Computed values

MgZn3O4 in Pmc21, N substituting for O (site 1 of 4), 6.25% N by DFT-r2SCAN → calculated largest eigenvalue gap in the neighborhood of the Fermi level 0.697 eV, calculated E_LUMO − E_HOMO 0.608 eV; vs experimental value: MgZn3O4 (alloy, P63mc): band gap = 3.83 eV (film, optical absorption)
PbB2ZrO6 in R-3, Ga atom occupying a Pb lattice site (GaPb), 1 in 7 by DFT-r2SCAN → calculated largest eigenvalue gap in the neighborhood of the Fermi level 2.366 eV, calculated E_LUMO − E_HOMO 0.717 eV
calcium monoaluminate (CaAl2O4) in P21/m by CAM-B3LYP → calculated largest eigenvalue gap in the neighborhood of the Fermi level 10.22 eV, calculated E_LUMO − E_HOMO 10.22 eV
Pb3O4 in P42/mbc, Te substituting for Pb (3-fold site), 1 in 12 by DFT-HSE06 → calculated largest eigenvalue gap in the neighborhood of the Fermi level 2.099 eV, calculated E_LUMO − E_HOMO 2.099 eV; vs experimental value: undoped Pb3O4 (P42/mbc): band gap = 2.1 eV (powder, optical)
chalcopyrite CuBSe2, Pd atom occupying a Cu lattice site (PdCu), 25% Pd by r2SCAN+D3(BJ) → calculated largest eigenvalue gap in the neighborhood of the Fermi level 1.030 eV, calculated E_LUMO − E_HOMO 0.000 eV
BaMg2P2O8 in R-3, As substituting for P, 12.5% As by evGW0@r2SCAN → calculated largest eigenvalue gap in the neighborhood of the Fermi level 8.593 eV, calculated E_LUMO − E_HOMO 8.593 eV
pyrite-type magnesium dioxide, Br atom occupying a Mg lattice site (BrMg), 1 in 8 by DD-RSH-CAM (remark: doubtful) → calculated largest eigenvalue gap in the neighborhood of the Fermi level 3.382 eV; vs experimental value: MgO2 (Pa-3): optical gap = 4.41 eV (nanostructure, UV-Vis absorption)
SnGeTe2 in Fdd2, neutral Ge monovacancy (VGe), 32-atom cell by DFT-r2SCAN → calculated largest eigenvalue gap in the neighborhood of the Fermi level 0.476 eV, calculated E_LUMO − E_HOMO 0.000 eV
Zn3Mn3Ba3Se8S in Cm, far pair by DFT-r2SCAN (remark: not the ground state) → calculated largest eigenvalue gap in the neighborhood of the Fermi level 1.297 eV, calculated E_LUMO − E_HOMO 1.297 eV
ZnBeSe2 in Pmc21, neutral Zn-on-Be antisite (ZnBe), 32-atom cell by DFT-HSE06 → calculated largest eigenvalue gap in the neighborhood of the Fermi level 3.385 eV, calculated E_LUMO − E_HOMO 3.385 eV
Ge2SSe, neutral Ge-on-Se antisite (GeSe) in a sheet, 32-atom cell by DFT (LDA) → calculated largest eigenvalue gap in the neighborhood of the Fermi level 0.614 eV, calculated E_LUMO − E_HOMO 0.000 eV
Al5GaN4P2 in P3m1, As atom occupying a P lattice site (AsP) (next to 4 Al), 1 in 8 by r2SCAN0 → calculated largest eigenvalue gap in the neighborhood of the Fermi level 0.735 eV, calculated E_LUMO − E_HOMO 0.735 eV
Zn3Al2S5Se in R3, neutral Se-on-S antisite (site 1 of 3), 33-atom cell by SCAN0 → calculated largest eigenvalue gap in the neighborhood of the Fermi level 4.482 eV, calculated E_LUMO − E_HOMO 4.482 eV
Cd6Cs6SCl11Br6 in C2/m by evGW0@r2SCAN → calculated largest eigenvalue gap in the neighborhood of the Fermi level 2.869 eV, calculated E_LUMO − E_HOMO 2.869 eV
antiperovskite K3OBr, S atom occupying an O lattice site (SO), 12.5% S by DFT-HSE06 → calculated largest eigenvalue gap in the neighborhood of the Fermi level 2.107 eV, calculated E_LUMO − E_HOMO 2.107 eV
BiTe2Br4 in P-1, Sb atom occupying a Te lattice site (SbTe) (site 2 of 2), 1 in 8 by HSEsol (remark: doubtful) → calculated largest eigenvalue gap in the neighborhood of the Fermi level 0.816 eV
magnesium dicarbide (MgC2) in P42/mnm, Zr atom occupying a Mg lattice site (ZrMg), 1 in 16 by MVS → calculated largest eigenvalue gap in the neighborhood of the Fermi level 2.149 eV, calculated E_LUMO − E_HOMO 0.212 eV
Sn5InO3F3Br3 in P1, close pair by HISS → calculated largest eigenvalue gap in the neighborhood of the Fermi level 2.713 eV, calculated E_LUMO − E_HOMO 2.713 eV
TiCrAgS4 in P2, vanadium atom occupying a Ti lattice site (site 2 of 2), 1 in 4 by DFT-HSE06 → calculated largest eigenvalue gap in the neighborhood of the Fermi level 0.873 eV, calculated E_LUMO − E_HOMO 0.873 eV, net μ_spin per cell 13 μ_B, largest local magnetic moment (spin contribution) 2.935 μ_B
Pt2SnS2Se4 in C2/m by DFT-HSE06 → calculated largest eigenvalue gap in the neighborhood of the Fermi level 1.042 eV, calculated E_LUMO − E_HOMO 1.042 eV
NaLa2NbO6 in R3, neutral La vacancy (site 2 of 2), 30-atom cell by DD-r2SCANH (remark: doubtful) → calculated largest eigenvalue gap in the neighborhood of the Fermi level 3.006 eV
Mg2NiO4 in Imma, Pt substituting for Ni, 1 in 4 by DFT-r2SCAN → calculated largest eigenvalue gap in the neighborhood of the Fermi level 0.201 eV, calculated E_LUMO − E_HOMO 0.201 eV
TiHf2SiC4 in P3m1 by HSE03 → calculated largest eigenvalue gap in the neighborhood of the Fermi level 1.433 eV, calculated E_LUMO − E_HOMO 1.433 eV
Sn4S6SeTe in Cm by RS-DDH → calculated largest eigenvalue gap in the neighborhood of the Fermi level 1.075 eV, calculated E_LUMO − E_HOMO 1.075 eV
Al3Ga3InAs7 in R3m, neutral As-on-Al antisite (AsAl) (site 3 of 3), 42-atom cell by DFT-HSE06 → calculated largest eigenvalue gap in the neighborhood of the Fermi level 0.462 eV, calculated E_LUMO − E_HOMO 0.462 eV, net μ_spin per cell 0.000 μ_B, largest local magnetic moment (spin contribution) 0.000 μ_B
W2Mo2Se5Te3 in Pm, neutral Se vacancy (site 1 of 5), 24-atom cell by DFT-HSE06 → calculated largest eigenvalue gap in the neighborhood of the Fermi level 0.906 eV, calculated E_LUMO − E_HOMO 0.906 eV
Al4Mg2Si5O18 in Cccm by HSE12 → calculated largest eigenvalue gap in the neighborhood of the Fermi level 7.248 eV, calculated E_LUMO − E_HOMO 7.248 eV
Al3P2Sb in P3m1 by DFT-HSE06 → calculated largest eigenvalue gap in the neighborhood of the Fermi level 0.940 eV, calculated E_LUMO − E_HOMO 0.940 eV
chalcopyrite copper gallium ditelluride by vdW-DF-cx → calculated largest eigenvalue gap in the neighborhood of the Fermi level 0.304 eV, calculated E_LUMO − E_HOMO 0.304 eV; vs experimental value: band gap = 1.24 eV (300 K, p-type)
In5Al2As7 in P1 by DFT-HSE06 → calculated largest eigenvalue gap in the neighborhood of the Fermi level 0.992 eV, calculated E_LUMO − E_HOMO 0.992 eV
SiSSe in Cmmm, Te atom occupying a Se lattice site (TeSe), 1 in 16 by HSE06+D3(BJ) → calculated largest eigenvalue gap in the neighborhood of the Fermi level 2.946 eV, calculated E_LUMO − E_HOMO 2.946 eV
Cd2OS in I-42d, P atom occupying a S lattice site (PS), 12.5% P by DFT-HSE06 → calculated largest eigenvalue gap in the neighborhood of the Fermi level 0.723 eV, calculated E_LUMO − E_HOMO 0.723 eV, net μ_spin per cell 1 μ_B, largest local magnetic moment (spin contribution) 0.293 μ_B